Calculations on NbVN2 (P-6) with r²SCAN yield a V/N of 10 A^3/atom.

With GGA-PBE, we obtain for cubic Y2O3 (Ia-3) (ε_biax = -1% in the (001) plane) a V/N of 15 A^3/atom. Experiment gives unstrained Y2O3 (Ia-3) a volume of 15.07 Å³/atom (298 K, diffraction).

With PET-OMAD-S (machine-learned potential), we obtain for Na2H2OS (Pm) (under uniaxial strain of +0.8% in the [001] direction) a V/N of 14 A^3/atom.

With PET-OMat-S (machine-learned potential), we obtain for Hf2CrN3 (P-3m1) (remark: not the ground state) a V/N of 11 A^3/atom.

Calculations on AlBNP (P-6m2) (under uniaxial strain of +2% in the [11-20] direction) with CHGNet 0.3.0+D3(BJ) (machine-learned potential) yield a V/N of 15 A^3/atom.

With GGA-PBEsol, we obtain for VNbO4 (Cmmm) (ε_biax = +0.5% in the (001) plane) a V/N of 11 A^3/atom.

Calculations on Sn4PbSi3 (Pmm2) with GGA-PBE yield a V/N of 30 A^3/atom.

With EAM (force field), we obtain for W4Mo (R-3m) (ε_biax = -1% in the (0001) plane) a V/N of 16 A^3/atom.